C14H6Br4F4I2N6 (P-1): theory against experiment

Volume: expt.: 15.10 Å³/atom (120 K, diffraction) | calculated: r²SCAN+rVV10 14.64 Å³/atom